Simulation summary

BaCaZrPbO6 in C2/m, 2 + 2 superlattice / r2SCAN+rVV10 (remark: doubtful: it includes the strain energy of another functional's geometry) / ΔEf -2.85 eV atom⁻¹
VTiB2 in P21/m, #11, 4 + 4 superlattice / PET-MAD-S 1.6 (machine-learned potential) / ΔEf -0.90 eV atom⁻¹
NbSeSH in R3m, #160, 1 + 1 superlattice / rev-vdW-DF2 / ΔEf -0.92 eV atom⁻¹
PdPtFe2SiGe in P4mm, #99, 1 + 1 superlattice / PBEsol+SOC / magnetic moment 0.61 Bohr magnetons per atom
Mo5Nb in C2/m, #12 / PET-OMat-S (machine-learned potential) / volume per atom 16.2 Å³/atom
LaAu4Ag in F-43m / WC / mean density of states in a window of roughly ±0.4 eV centred on EF 0.504 states/eV per atom
Ni2BC in Amm2, #38, 3 + 3 superlattice / r2SCAN / computed E_gap 0.00 eV
AlGa3Sr in I4mm, #107 / r2SCAN / theoretical density 5.051 g cm⁻³ / mean NN distance 2.743 angstrom / a-axis lattice constant 4.446 angstrom / unit-cell edge length c 10.77 angstrom / average bond length from Sr to its 16 closest atoms 3.442 angstrom
Co2Ta in Fd-3m, #227 / PET-OMat-S (machine-learned potential) / volume per atom 12.6 Å³/atom [experiment: volume 12.59 Å³/atom (diffraction)]
Cr10WMo in Pmma, #51, 2 + 2 superlattice / PBEsol / mean density of states in a window of roughly ±0.4 eV centred on EF 0.776 states/eV per atom
Sr4RhAu in P4/mmm, 1 + 1 superlattice / HSE06 (remark: doubtful: it includes the strain energy of another functional's geometry) / ΔEf -0.35 eV atom⁻¹
GeSeS in Pc, #7, 1 + 1 superlattice / HSE12s / computed E_gap 2.79 eV
CrHfCN in Pmma, 2 + 2 superlattice / LDA (remark: doubtful) / volume per atom 10.0 Å³/atom
BaPtGaGe2 in I4mm / HSE06 / mean density of states in a window of roughly ±0.4 eV centred on EF 0.271 states/eV per atom
Pt2Nb in Immm, #71 / r2SCAN+rVV10 / computed E_gap 0.00 eV
GaAl2InP2Sb2 in P1, #1 / HSE06 / a-axis lattice constant 5.905 angstrom / lattice constant b 5.916 angstrom / unit-cell edge length c 7.176 angstrom / theoretical density 4.407 g cm⁻³ / mean NN distance 2.474 angstrom / average bond length from P to its 4 closest atoms 2.436 angstrom